[DFT-PBE] monoclinic SnGeSi (Cm): volume = 26.4 Å³/atom
[MACE-MPA-0 (machine-learned potential)] monoclinic LuLaO3 (C2/m), uniaxial strain ∥ [010]: +0.75%: volume = 14.8 Å³/atom
[LAK] cubic Ga3ZrIr4 (Im-3m): volume = 15.3 Å³/atom
[DFT-PBE] Pd3Zn3Al2 (Pmm2), at 3 GPa: volume = 14.4 Å³/atom
[DFT-PBE] Na4SbVAs4 (I222): volume = 27.7 Å³/atom
[DFT-PBEsol] SnPb7 (Pmm2), at 2 GPa: volume = 38.2 Å³/atom
[Tersoff (force field)] cubic ordered Si0.625Ge0.375 (P-43m): volume = 21.0 Å³/atom
[optB88-vdW] rock-salt NbN, under 2.5 GPa: volume = 10.8 Å³/atom [expt.: NbN (Fm-3m) at ambient pressure: volume 10.57 Å³/atom (diffraction)]